Computed values

* W4Mo (space group Fmmm), +2.4% uniaxial strain along [010], other dimensions held: EAM (force field) (remark: without LO-TO splitting) maximum zone-center phonon frequency (no LO-TO splitting) 247 1/cm
* SnGeSi (space group C2/m), -2.4% biaxial strain in the (100) plane: DFT-HSE06 (remark: without LO-TO splitting) maximum zone-center phonon frequency (no LO-TO splitting) 472 1/cm
* ordered Ga0.25Al0.75N (space group I-42m): PET-OMAD-S (machine-learned potential) (remark: without LO-TO splitting) maximum zone-center phonon frequency (no LO-TO splitting) 703 1/cm
* sphalerite-type CdSe, -3% biaxial strain in the (110) plane: DFT-HSE06 (remark: without LO-TO splitting) maximum zone-center phonon frequency (no LO-TO splitting) 172 1/cm; vs experiment: unstrained CdSe (zincblende, F-43m): zone-centre TO phonon 169 cm⁻¹ (300 K)
* cubic SnO2 (space group Pa-3), +1.5% shear strain between [110] and [001]: DFT-r2SCAN (remark: without LO-TO splitting) maximum zone-center phonon frequency (no LO-TO splitting) 657 1/cm; vs experiment: unstrained SnO2 (rutile, P42/mnm): highest zone-centre phonon 776 cm⁻¹ (B2g Raman)
* Y3NbO7 (space group Cmcm): B3LYP (remark: without LO-TO splitting) maximum zone-center phonon frequency (no LO-TO splitting) 916 1/cm
* Ra2ZrSnO6 (space group Fm-3m), -1% biaxial strain in the (001) plane: DFT-PBEsol (remark: without LO-TO splitting) maximum zone-center phonon frequency (no LO-TO splitting) 749 1/cm
* chalcopyrite CuInTe2, -1.5% biaxial strain in the (110) plane: DFT-HSE06 (remark: without LO-TO splitting) maximum zone-center phonon frequency (no LO-TO splitting) 176 1/cm
* Rh4AgLi (space group Pmmm), +2.4% shear strain between [010] and [001]: DFT-r2SCAN (remark: without LO-TO splitting) maximum zone-center phonon frequency (no LO-TO splitting) 527 1/cm
* Zn3SSeTe (space group Cm), +2.25% shear strain between [001] and [010]: DFT-PBEsol (remark: without LO-TO splitting) maximum zone-center phonon frequency (no LO-TO splitting) 303 1/cm
* WNi2Ag (space group P4/mmm): DFT-PBEsol (remark: without LO-TO splitting) maximum zone-center phonon frequency (no LO-TO splitting) 257 1/cm
* CsRbK2CuAs2 (space group R3m): DFT-r2SCAN (remark: without LO-TO splitting) maximum zone-center phonon frequency (no LO-TO splitting) 324 1/cm
* TiZnBi (space group I4/mmm), +1.8% shear strain between [110] and [001]: DFT-HSE06 (remark: without LO-TO splitting) maximum zone-center phonon frequency (no LO-TO splitting) 273 1/cm
* trigonal LiNbO3, +0.5% biaxial strain in the (0001) plane: DFT-PBEsol (remark: without LO-TO splitting) maximum zone-center phonon frequency (no LO-TO splitting) 875 1/cm; vs experiment: unstrained LiNbO3 (R-3): highest zone-centre phonon 738 cm⁻¹ (powder, Raman scattering)
* HgPb2Sn2Te5 (space group Imm2): SevenNet-l3i5 (machine-learned potential) (remark: without LO-TO splitting) maximum zone-center phonon frequency (no LO-TO splitting) 115 1/cm
* CdBe2S2Se (space group Imm2), +0.8% uniaxial strain along [100]: DFT-r2SCAN (remark: without LO-TO splitting) maximum zone-center phonon frequency (no LO-TO splitting) 558 1/cm